{"formula": "cobalt nickel silicide CoNiSi4", "sg": "C2/m", "case": "(100) slab, slab thickness = 6.2 Å", "xc": "PBEsol", "surface energy σ [J/m^2]": 1.49}
{"formula": "TaW3Si8", "sg": "Fmmm", "case": "neutral Si vacancy (next to 5 Si, 2 Ta and 3 W), 24-atom cell", "xc": "PBEsol", "density of electronic states g(E) within roughly 0.4 eV on either side of the Fermi level [states/eV per atom]": 0.359}
{"formula": "zirconium nitride (ZrN)", "sg": "P63/mmc", "case": "neutral carbon interstitial (C_i), 36-atom supercell, N-rich conditions", "xc": "r²SCAN", "defect formation energy [eV]": 4.43}
{"formula": "CdGePAs", "sg": "R3m", "xc": "PBEsol", "lattice parameter a [Å]": 4.074, "c-axis length [Å]": 20.22}
{"formula": "C11b molybdenum disilicide", "xc": "LDA", "cell volume per atom [Å^3/atom]": 13.1, "measured": "volume 13.42 Å³/atom (diffraction)"}
{"formula": "Mg2Sc", "sg": "P63/mmc", "case": "Al substituting for Mg, 25% Al", "xc": "LDA", "density of electronic states g(E) within roughly 0.4 eV on either side of the Fermi level [states/eV per atom]": 0.972}
{"formula": "In4Sb3As", "sg": "P-43m", "xc": "PBEsol", "mixing energy relative to InAs and InSb in the F-43m structure [meV per atom]": 14.69}
{"formula": "TiSn2S3Se3", "sg": "P3m1", "case": "neutral tin vacancy defect (VSn) (site 1 of 2), 36 atoms per supercell, pure elements as reference", "xc": "LDA", "remark": "doubtful: it includes the strain energy of another functional's geometry", "defect formation energy [eV]": 2.94}
{"formula": "magnesium zinc cadmium telluride Mg3Zn2CdTe6", "sg": "P31m", "xc": "r²SCAN", "theoretical min. direct gap [eV]": 1.848}
{"formula": "CuInS2", "sg": "P63/mmc", "case": "Cd substituting for Cu, 1 in 8", "xc": "PBE", "lattice parameter a [Å]": 3.961, "c-axis length [Å]": 14.19, "doped-site bond distance d_avg, averaged over the 2 nearest neighbours [Å]": 2.332, "change in cell volume per atom [%]": 2.139}
{"formula": "palladium monosilicide (PdSi)", "sg": "P213", "case": "substitutional tin impurity at the silicon site (SnSi), sublattice concentration 1/16", "xc": "r²SCAN", "lattice parameter a [Å]": 4.881, "doped-site bond distance d_avg, averaged over the 13 nearest neighbours [Å]": 2.905, "change in cell volume per atom [%]": 2.261}
{"formula": "Zn2C", "sg": "P42/mnm", "case": "(001) surface, 4.9 Å film", "xc": "r²SCAN", "density of electronic states g(E) within roughly 0.2 eV on either side of the Fermi level [states/eV per atom]": 0.510}
{"formula": "gallium aluminum nitride GaAlN2", "sg": "Pmn21", "case": "(100) slab, slab thickness = 9.5 Å", "xc": "PBE", "average nearest-neighbor distance [Å]": 1.873, "distance between the top and bottom atomic planes of the slab [Å]": 8.044, "closest atom–atom distance [Å]": 1.796}
{"formula": "indium phosphide (InP)", "sg": "P63/mmc", "xc": "PBE", "density of electronic states g(E) within roughly 0.2 eV on either side of the Fermi level [states/eV per atom]": 0.370, "Fermi-surface average of v_F [10⁵ m/s]": 6.469}
{"formula": "(100) Si3CGe2 surface", "sg": "I-4m2", "case": "slab thickness = 3.6 Å", "xc": "rev-vdW-DF2", "VBM depth below vacuum [eV]": 4.50}
{"formula": "ZrGeSi", "sg": "C2/c", "case": "(001) surface, 4.5 Å film", "xc": "PBE", "remark": "doubtful: it includes the strain energy of another functional's geometry", "surface energy σ [J/m^2]": 1.43}